DFT results

Formula; Symmetry; Case; Method; Result; measured
sodium thallide; Fd-3m; -; DFT-PBE; "unit-cell edge length a 7.687 angstrom; ρ_calc 6.649 g cm⁻³; average nearest-neighbor distance 3.329 angstrom; shortest Tl–neighbor distance in the first coordination shell 3.329 angstrom; longest Tl bond length in the first coordination shell 3.329 angstrom"; a = 7.488 Å (289 K, X-ray diffraction)
ScFe5; P6/mmm; pressure: 6 GPa; DFT-PBE; "unit-cell edge length a 4.759 angstrom; c-axis lattice parameter 3.909 angstrom; ρ_calc 7.022 g cm⁻³; average nearest-neighbor distance 2.444 angstrom; shortest Fe–neighbor distance in the first coordination shell 2.379 angstrom; longest Fe bond length in the first coordination shell 2.389 angstrom"; -
FePd; P63/mmc; -; DFT-PBEsol; "unit-cell edge length a 2.673 angstrom; c-axis lattice parameter 8.560 angstrom; ρ_calc 10.17 g cm⁻³; average nearest-neighbor distance 2.638 angstrom; shortest Pd nearest-neighbor distance 2.638 angstrom"; -
MgW; Cmmm; -2% biaxial strain parallel to (010); DFT-PBEsol; "unit-cell edge length a 3.288 angstrom; b-axis length 4.274 angstrom; c-axis lattice parameter 4.604 angstrom; ρ_calc 10.69 g cm⁻³; average nearest-neighbor distance 2.696 angstrom; shortest Mg–neighbor distance in the first coordination shell 2.696 angstrom"; -
1T-TiSe2; P-3m1; at 2 GPa; PBE+D3(BJ); "unit-cell edge length a 3.446 angstrom; c-axis lattice parameter 5.737 angstrom; ρ_calc 5.793 g cm⁻³; average nearest-neighbor distance 2.528 angstrom; shortest Ti–neighbor distance in the first coordination shell 2.528 angstrom; longest Ti bond length in the first coordination shell 2.528 angstrom"; "TiSe2 (CdI2 type, P-3m1) at ambient pressure: a = 3.53, c = 6 Å; TiSe2 (hexagonal, P-3m1) at ambient pressure: density = 5.26 g/cm³"
Nb2W2S7Se; P3m1; [1-100] axis strained uniaxially by +1.5%; PBE+D3(BJ); "unit-cell edge length a 3.269 angstrom; c-axis lattice parameter 24.16 angstrom; ρ_calc 6.426 g cm⁻³; average nearest-neighbor distance 2.445 angstrom; shortest Se–neighbor distance in the first coordination shell 2.573 angstrom; longest Se bond length in the first coordination shell 2.583 angstrom"; -
VSn2PtS8; -; sheet; DFT (LDA); "unit-cell edge length a 6.123 angstrom; b-axis length 7.056 angstrom; average nearest-neighbor distance 2.371 angstrom; out-of-plane distance between the outermost atoms 2.943 angstrom; shortest Pt–neighbor distance in the first coordination shell 2.349 angstrom; longest Pt bond length in the first coordination shell 2.368 angstrom"; -
CdAgCu; Imma; +1% biaxial strain parallel to (010); DFT-PBEsol; "unit-cell edge length a 5.008 angstrom; b-axis length 5.461 angstrom; c-axis lattice parameter 7.240 angstrom; ρ_calc 9.523 g cm⁻³; average nearest-neighbor distance 2.681 angstrom; shortest Cd–neighbor distance in the first coordination shell 2.949 angstrom"; -
Si2GeO6; C222; -; DFT-PBEsol; "unit-cell edge length a 5.143 angstrom; b-axis length 9.045 angstrom; c-axis lattice parameter 5.667 angstrom; ρ_calc 2.832 g cm⁻³; average nearest-neighbor distance 1.630 angstrom; shortest Ge–neighbor distance in the first coordination shell 1.733 angstrom"; -
Bi2Te; P4/nmm; pressure: 1.5 GPa; PBE+D3(BJ); "unit-cell edge length a 3.873 angstrom; c-axis lattice parameter 11.62 angstrom; ρ_calc 10.39 g cm⁻³; average nearest-neighbor distance 3.219 angstrom; shortest Te–neighbor distance in the first coordination shell 3.181 angstrom; longest Te bond length in the first coordination shell 3.181 angstrom"; -
RbMn3F12; I4/m; -; PBE+U; "unit-cell edge length a 7.333 angstrom; c-axis lattice parameter 7.462 angstrom"; -
InGa2Bi3; P3m1; -; DFT-PBEsol; "unit-cell edge length a 4.560 angstrom; c-axis lattice parameter 11.25 angstrom; ρ_calc 7.221 g cm⁻³; average nearest-neighbor distance 2.768 angstrom; shortest Bi–neighbor distance in the first coordination shell 2.738 angstrom; longest Bi bond length in the first coordination shell 2.901 angstrom"; -
NiAuSn8; C222; -2.4% biaxial strain parallel to (100); DFT-PBEsol; "unit-cell edge length a 6.519 angstrom; b-axis length 11.15 angstrom; c-axis lattice parameter 6.274 angstrom; ρ_calc 8.776 g cm⁻³; average nearest-neighbor distance 2.693 angstrom; shortest Ni–neighbor distance in the first coordination shell 2.658 angstrom"; -
BaPbFeBiO6; F-43m; no spin; DFT-PBEsol; "unit-cell edge length a 8.163 angstrom; ρ_calc 8.612 g cm⁻³; average nearest-neighbor distance 2.112 angstrom"; -
TiTaC2; R-3m; -0.8% uniaxial strain along [1-100]; DFT-PBEsol; "unit-cell edge length a 3.082 angstrom; c-axis lattice parameter 30.29 angstrom; ρ_calc 10.07 g cm⁻³; average nearest-neighbor distance 2.173 angstrom; shortest Ta–neighbor distance in the first coordination shell 2.186 angstrom; longest Ta bond length in the first coordination shell 2.214 angstrom"; -
K2TaNbO6; Pm; -; DFT-PBEsol; "unit-cell edge length a 4.004 angstrom; b-axis length 3.976 angstrom; c-axis lattice parameter 7.999 angstrom; ρ_calc 5.843 g cm⁻³; average nearest-neighbor distance 2.100 angstrom; interaxial angle β in the conventional cell 90.07 degrees"; -
Pt3Fe; Cmmm; -; DFT-PBEsol; "unit-cell edge length a 5.432 angstrom; b-axis length 7.706 angstrom; c-axis lattice parameter 2.742 angstrom; ρ_calc 18.55 g cm⁻³; average nearest-neighbor distance 2.716 angstrom; shortest Fe–neighbor distance in the first coordination shell 2.716 angstrom"; Pt3Fe (isoferroplatinum, Pm-3m): density = 18.42 g/cm³ (calculated from X-ray cell)
Ba3ZnP2O; P4/mmm; -; DFT-PBE; "unit-cell edge length a 4.602 angstrom; c-axis lattice parameter 10.51 angstrom; ρ_calc 4.142 g cm⁻³; average nearest-neighbor distance 2.511 angstrom"; -
SnPtS2Se2; -; sheet; DFT (r2SCAN); "unit-cell edge length a 3.692 angstrom; b-axis length 6.380 angstrom; average nearest-neighbor distance 2.468 angstrom; out-of-plane distance between the outermost atoms 2.876 angstrom"; -
AlB6N7; Fmm2; pressure: 1 GPa; r²SCAN+D3(BJ); "unit-cell edge length a 6.317 angstrom; b-axis length 18.24 angstrom; c-axis lattice parameter 4.441 angstrom; ρ_calc 2.464 g cm⁻³; average nearest-neighbor distance 1.460 angstrom; shortest Al–neighbor distance in the first coordination shell 1.732 angstrom"; -
Na3NbO8; I-42m; -2% biaxial strain parallel to (001); DFT-PBE; "unit-cell edge length a 6.091 angstrom; c-axis lattice parameter 8.320 angstrom; ρ_calc 3.119 g cm⁻³; average nearest-neighbor distance 1.750 angstrom; shortest Na–neighbor distance in the first coordination shell 2.282 angstrom; longest Na bond length in the first coordination shell 2.362 angstrom"; -
Ga6P3As2Sb; Cm; -; DFT-PBEsol; "unit-cell edge length a 13.20 angstrom; b-axis length 3.977 angstrom; c-axis lattice parameter 11.24 angstrom; ρ_calc 4.872 g cm⁻³; average nearest-neighbor distance 2.394 angstrom; interaxial angle β in the conventional cell 115.3 degrees"; -
Ni2GeSi; Pmn21; +3% biaxial strain in the (001) plane; DFT-PBE; "unit-cell edge length a 3.496 angstrom; b-axis length 5.501 angstrom; c-axis lattice parameter 5.536 angstrom; ρ_calc 6.803 g cm⁻³; average nearest-neighbor distance 2.343 angstrom; shortest Ge–neighbor distance in the first coordination shell 2.396 angstrom"; -
Na8Ti3SnO12; C2; pressure: 2 GPa; DFT-PBEsol; "unit-cell edge length a 5.339 angstrom; b-axis length 9.254 angstrom; c-axis lattice parameter 10.86 angstrom; ρ_calc 4.009 g cm⁻³; average nearest-neighbor distance 2.075 angstrom; shortest Na–neighbor distance in the first coordination shell 2.213 angstrom"; -
Mn3Ni3Sn2; Pm; [100] axis strained uniaxially by -2.4%; DFT-PBE; "unit-cell edge length a 5.301 angstrom; b-axis length 4.386 angstrom; c-axis lattice parameter 5.479 angstrom; ρ_calc 8.541 g cm⁻³; average nearest-neighbor distance 2.542 angstrom; shortest Mn–neighbor distance in the first coordination shell 2.449 angstrom"; -
SnGeO2; Cmc21; -; rev-vdW-DF2; "unit-cell edge length a 4.700 angstrom; b-axis length 4.900 angstrom; c-axis lattice parameter 11.48 angstrom; ρ_calc 5.613 g cm⁻³; average nearest-neighbor distance 1.985 angstrom"; -
InGa4P2Sb3; R3m; -; DFT-PBEsol; "unit-cell edge length a 4.197 angstrom; c-axis lattice parameter 51.43 angstrom; ρ_calc 5.212 g cm⁻³; average nearest-neighbor distance 2.490 angstrom"; -
ScIn3N4; Pm; -; DFT (r2SCAN); "unit-cell edge length a 5.647 angstrom; b-axis length 3.548 angstrom; c-axis lattice parameter 6.128 angstrom; ρ_calc 6.025 g cm⁻³; average nearest-neighbor distance 2.134 angstrom; interaxial angle β in the conventional cell 90.03 degrees"; -
CoCu2; P-3m1; -; DFT-PBEsol; "unit-cell edge length a 2.476 angstrom; c-axis lattice parameter 6.210 angstrom; ρ_calc 9.366 g cm⁻³; average nearest-neighbor distance 2.476 angstrom"; -
HoNiCu5; Pnma; -; DFT-PBE; "unit-cell edge length a 7.990 angstrom; b-axis length 4.913 angstrom; c-axis lattice parameter 10.08 angstrom"; -
VSnS2Se2; -; sheet; DFT-PBE; "unit-cell edge length a 3.478 angstrom; b-axis length 6.499 angstrom; average nearest-neighbor distance 2.487 angstrom; out-of-plane distance between the outermost atoms 3.254 angstrom"; -
hafnium(IV) chloride; P2/c; -; PBE+D3(BJ); "unit-cell edge length a 6.310 angstrom; b-axis length 7.385 angstrom; c-axis lattice parameter 6.176 angstrom; ρ_calc 3.900 g cm⁻³; average nearest-neighbor distance 2.376 angstrom; interaxial angle β in the conventional cell 108.6 degrees"; a = 6.327, b = 7.377, c = 6.2 Å (diffraction, on the paper's own axes), density = 3.9 g/cm³